DFT results

We ran hybrid DFT (HSE06) on RhSrSi in P4/nmm (remark: without LO-TO splitting) and found that its maximum zone-center phonon frequency (no LO-TO splitting) is 367 cm⁻¹.

When Hg4Se2STe in Pm (on the lattice of Cd4Se2STe) is calculated with DFT (r2SCAN) (remark: without LO-TO splitting), the maximum zone-center phonon frequency (no LO-TO splitting) is 248 cm⁻¹.

We ran r2SCAN+D3(BJ) on AuAlSSe in Pm (on the lattice of InAlSSe) (remark: doubtful: a control may not isolate what it is meant to, or may not be quite as described; without LO-TO splitting) and found that its maximum zone-center phonon frequency (no LO-TO splitting) is 421 cm⁻¹.

When Ga₃P₂As in I4̄m2 (-1% (001) biaxial strain) is calculated with DFT (r2SCAN) (remark: without LO-TO splitting), the maximum zone-center phonon frequency (no LO-TO splitting) is 379 cm⁻¹.

When Au₄Mo in R3̄m is calculated with MACE-MPA-0 (machine-learned potential) (remark: without LO-TO splitting), the maximum zone-center phonon frequency (no LO-TO splitting) is 163 cm⁻¹.

We ran vdW-DF3-opt2 on GaIrGe in F4̄3m (remark: without LO-TO splitting) and found that its maximum zone-center phonon frequency (no LO-TO splitting) is 173 cm⁻¹.

When ScAg₂F₅ in Immm is calculated with r2SCAN+D3(BJ)-ATM (remark: without LO-TO splitting), the maximum zone-center phonon frequency (no LO-TO splitting) is 527 cm⁻¹.

When GaHf₂In₃Pd₆ in Cmmm is calculated with DFT (PBEsol) (remark: without LO-TO splitting), the maximum zone-center phonon frequency (no LO-TO splitting) is 178 cm⁻¹.

When 3R-TaS₂ in R3m (-3% strain along the [0001] axis, no transverse cell relaxation) is calculated with HSE06+D3(BJ) (remark: without LO-TO splitting), the maximum zone-center phonon frequency (no LO-TO splitting) is 430 cm⁻¹. In the lab, unstrained TaS2 (2H, P63/mmc) shows a highest zone-centre phonon of 400 cm⁻¹ (Raman spectroscopy).

We ran DFT (PBEsol) on RhFe₂Ta in I4/mmm (remark: without LO-TO splitting) and found that its maximum zone-center phonon frequency (no LO-TO splitting) is 277 cm⁻¹.

We ran DFT (PBEsol) on BaMgAg in P-6m2 (remark: without LO-TO splitting) and found that its maximum zone-center phonon frequency (no LO-TO splitting) is 205 cm⁻¹.

We ran rVV10 on HfLi₂I₆ in R3̄ (remark: without LO-TO splitting) and found that its maximum zone-center phonon frequency (no LO-TO splitting) is 229 cm⁻¹.

When Hf3Te2Se in R32 is calculated with DFT (r2SCAN) (remark: without LO-TO splitting), the maximum zone-center phonon frequency (no LO-TO splitting) is 198 cm⁻¹.

When MoZnN₂ in P6₃mc (+2% (101̄0) biaxial strain) is calculated with DFT (PBEsol) (remark: without LO-TO splitting), the maximum zone-center phonon frequency (no LO-TO splitting) is 798 cm⁻¹.

When Ge₈SiC in Imm2 (-3.6% (001) biaxial strain, out-of-plane dimension fixed) is calculated with DFT (PBEsol) (remark: without LO-TO splitting), the maximum zone-center phonon frequency (no LO-TO splitting) is 522 cm⁻¹.

We ran DFT (PBEsol) on RhIr₂Fe in I4̄m2 (remark: without LO-TO splitting) and found that its maximum zone-center phonon frequency (no LO-TO splitting) is 219 cm⁻¹.

When In₄Se₅S in Pm is calculated with DFT (PBEsol) (remark: without LO-TO splitting), the maximum zone-center phonon frequency (no LO-TO splitting) is 331 cm⁻¹.

We ran DFT-LDA on half-Heusler SnIrTa (remark: without LO-TO splitting) and found that its maximum zone-center phonon frequency (no LO-TO splitting) is 201 cm⁻¹.

We ran SG4 on chalcopyrite InCuSe₂ (remark: without LO-TO splitting) and found that its maximum zone-center phonon frequency (no LO-TO splitting) is 212 cm⁻¹. In experiments on it, the highest zone-centre phonon is 212 cm⁻¹ (unpolarised far-infrared reflectivity).

When AlNiRuHf in F4̄3m is calculated with hybrid DFT (HSE06) (remark: without LO-TO splitting), the maximum zone-center phonon frequency (no LO-TO splitting) is 280 cm⁻¹.

When ZnSn₂MgSe₄ in P4̄2m is calculated with PET-OMat-S (machine-learned potential) (remark: without LO-TO splitting), the maximum zone-center phonon frequency (no LO-TO splitting) is 236 cm⁻¹.

We ran DFT (r2SCAN) on Sc₄S in R3̄m (pressurized to 0.5 GPa) (remark: without LO-TO splitting) and found that its maximum zone-center phonon frequency (no LO-TO splitting) is 345 cm⁻¹.

When PtSr₄ in P2/m is calculated with PET-OMat-S (machine-learned potential) (remark: without LO-TO splitting), the maximum zone-center phonon frequency (no LO-TO splitting) is 128 cm⁻¹.

When Mg2AuAg in Fm-3m is calculated with DFT (r2SCAN) (remark: without LO-TO splitting), the maximum zone-center phonon frequency (no LO-TO splitting) is 256 cm⁻¹.

We ran r2SCAN+D3(BJ) on ZnSb₂S in R3m (remark: without LO-TO splitting) and found that its maximum zone-center phonon frequency (no LO-TO splitting) is 297 cm⁻¹.

When NbAuAl in P63/mmc is calculated with SevenNet-l3i5 (machine-learned potential) (remark: without LO-TO splitting), the maximum zone-center phonon frequency (no LO-TO splitting) is 266 cm⁻¹.

When Zn₃PbSSe₃ in Cm is calculated with PET-OMat-S (machine-learned potential) (remark: without LO-TO splitting), the maximum zone-center phonon frequency (no LO-TO splitting) is 305 cm⁻¹.

When Zr3Sc3Ru2Pd4 in I4/mmm is calculated with DFT (r2SCAN) (remark: without LO-TO splitting), the maximum zone-center phonon frequency (no LO-TO splitting) is 262 cm⁻¹.

We ran DFT (PBEsol) on Ru₅Ge₂Si₃ in P4/mmm (remark: without LO-TO splitting) and found that its maximum zone-center phonon frequency (no LO-TO splitting) is 450 cm⁻¹.

When Al3P2As in I-4m2 (+1.5% biaxial strain in the (001) plane) is calculated with DFT (r2SCAN) (remark: without LO-TO splitting), the maximum zone-center phonon frequency (no LO-TO splitting) is 438 cm⁻¹.

When MnNb₂Ta in Immm (constrained to the HfNb₂Mn lattice) is calculated with DFT (PBEsol) (remark: without LO-TO splitting), the maximum zone-center phonon frequency (no LO-TO splitting) is 260 cm⁻¹.

We ran DFT (PBEsol) on In4P3Bi in P-43m (remark: without LO-TO splitting) and found that its maximum zone-center phonon frequency (no LO-TO splitting) is 288 cm⁻¹.